Calculations on hexagonal WSe2 (P-6m2) (pressure: 0.5 GPa) with MS-PBEl yield a theoretical smallest direct gap of 1.533 eV. In experiments on WSe2 (2H, P63/mmc) at ambient pressure, the smallest direct gap is 1.73 eV.
With B3PW91, we obtain for Ba3As2P (P-62m) a theoretical smallest direct gap of 1.605 eV.
With HSE12s, we obtain for cubic Al2Ti2O7 (Fd-3m) a theoretical smallest direct gap of 2.418 eV.
Calculations on cubic NaPb4Ta3O12 (Im-3m) (lattice parameters set to NaBa4Ta3O12 values) with MN12-SX yield a theoretical smallest direct gap of 3.650 eV.
With HSE06, we obtain for monoclinic Ba2Bi2O7 (C2/m) ((010) in-plane biaxial strain of -3.6%) a theoretical smallest direct gap of 2.866 eV.
Calculations on orthorhombic Al8N7As (Fmm2) with r²SCAN yield a theoretical smallest direct gap of 1.464 eV.
Calculations on monoclinic Ag2CdCl4 (C2/m) (lattice parameters set to K2CdCl4 values) with HSE06 yield a theoretical smallest direct gap of 3.452 eV.
With HSE06+D3(BJ), we obtain for orthorhombic HAlS2 (Pmn21) a theoretical smallest direct gap of 2.712 eV and a median energy of the optical transitions of 8.110 eV.
With rev-vdW-DF2, we obtain for trigonal Mo2W2S7Te (P3m1) a theoretical smallest direct gap of 1.091 eV.
Calculations on monoclinic Zr2TiPtS8 (P2/m) (+3.6% strain along [010], no Poisson relaxation) with HSE06+D3 yield a theoretical smallest direct gap of 1.477 eV, an energy relative to the unstrained cell of 11.99 meV/atom and a uniaxial stress, positive in tension of 5.094 GPa.
With LDA, we obtain for α-GeSe (Pnma) a theoretical smallest direct gap of 0.760 eV. In the lab, it shows a smallest direct gap of 1.15 eV (single crystal, room-temperature absorption).
Calculations on orthorhombic WO3 (Pbcn) with HSE06 yield a theoretical smallest direct gap of 2.780 eV and a hole mass (harmonic mean over directions) of 1.776 m_e. In the lab, WO3 (P21/c) shows a smallest direct gap of 3.5 eV (direct optical gap, photoelectrochemical).
Calculations on triclinic C8H5ClN4 (P-1) with HSE06+D3(BJ) yield a theoretical smallest direct gap of 4.074 eV and a hole mass (harmonic mean over directions) of 1.940 m_e.
With LMBJ, we obtain for SrTaSbO6 (P312) a theoretical smallest direct gap of 5.081 eV.
With r²SCAN+D3(BJ), we obtain for orthorhombic Ti2Br5F (Amm2) a theoretical smallest direct gap of 0.433 eV.
With HSE06, we obtain for hexagonal BaLiP (P63/mmc) a theoretical smallest direct gap of 1.690 eV.
Calculations on triclinic C18H10Cl2O2S2 (P-1) (pressure: 8 GPa) with r²SCAN+D3(BJ) yield a theoretical smallest direct gap of 1.168 eV. In experiments on C18H10Cl2O2S2 (P-1) at ambient pressure, the optical gap is 2.08 eV (295 K, optical spectroscopy).
Calculations on rhombohedral CuBiS2 (R-3m) with vdW-DF-cx yield a theoretical smallest direct gap of 1.002 eV. When CuBiS2 (Pnma) is measured, the band gap is 1.65 eV (approximate value).
Calculations on monoclinic K4InBrCl4 (Cm) (+2.4% biaxial strain parallel to (001), zero out-of-plane strain) with GGA-PBEsol yield a theoretical smallest direct gap of 3.137 eV.
Calculations on monoclinic Bi2YS4Cl (C2/m) with DSH yield a theoretical smallest direct gap of 2.952 eV.
Calculations on B20 RuGe (P213) (uniaxially strained by -0.75% along [001]) with r²SCAN0 (remark: doubtful) yield a theoretical smallest direct gap of 1.436 eV. Experimentally, unstrained RuGe (B20 cubic, P213) has a band gap of 0.15 eV (ceramic, electrical resistivity).
Calculations on monoclinic Rb4CuAu3O8 (Cm) (pressure: 1 GPa) with HSE06 (remark: doubtful: two programs disagree under PBEsol) yield a theoretical smallest direct gap of 2.463 eV.
Calculations on monoclinic Ba5SnS6 (C2/m) ((100) in-plane biaxial strain of +3%) with HSE06 yield a theoretical smallest direct gap of 2.945 eV, an energy relative to the unstrained cell of 12.85 meV/atom and a mean in-plane stress, positive in tension of 2.054 GPa.
With HSE06+D3, we obtain for C5H8O3S2 (P21/c) (at 1 GPa) a theoretical smallest direct gap of 4.136 eV.
Calculations on monoclinic Y2O3 (pressure: 20 GPa) with LDA yield a theoretical smallest direct gap of 4.331 eV. Experiment gives Y2O3 (Ia-3) at ambient pressure a band gap of 5.5 eV.
With HSE06, we obtain for trigonal AlSiO3 (P-31m) (+2% strain along [1-100], no Poisson relaxation) a theoretical smallest direct gap of 6.861 eV, a hole mass (harmonic mean over directions) of 0.785 m_e, an energy relative to the unstrained cell of 4.942 meV/atom and a uniaxial stress, positive in tension of 7.238 GPa.
With HSE06, we obtain for monoclinic K2InGaSb2 (Cm) a theoretical smallest direct gap of 0.661 eV, a shear modulus (Hill average) of 9.93 GPa, a Young's modulus (Hill average) of 25.97 GPa, a Poisson's ratio (Hill average) of 0.308, a longitudinal speed of sound in a polycrystal of 2.975 km/s and a transverse speed of sound in a polycrystal of 1.568 km/s.
With HSE06, we obtain for monoclinic Pb2P2O7 (C2/m) a theoretical smallest direct gap of 4.493 eV, a hole mass (harmonic mean over directions) of 0.766 m_e and a median energy of the optical transitions of 9.850 eV.
Calculations on orthorhombic HfS3 (Cmcm) ((010) in-plane biaxial strain of -1%) with LDA yield a theoretical smallest direct gap of 0.734 eV. As measured, HfS3 (monoclinic ZrSe3-type, P21/m) has a smallest direct gap of 2.3 eV (nanostructure, UV-vis-NIR absorption).
With rev-vdW-DF2, we obtain for monoclinic SrGe2I6 (C2/m) (+2% biaxial strain parallel to (001), zero out-of-plane strain) a theoretical smallest direct gap of 2.357 eV.
Calculations on rhombohedral Y6WSe12 (R-3) with HSE06 yield a theoretical smallest direct gap of 0.887 eV.
With optPBE-vdW, we obtain for LiTiCoSn (F-43m) (on the lattice of LiTiRhSn) a theoretical smallest direct gap of 1.237 eV.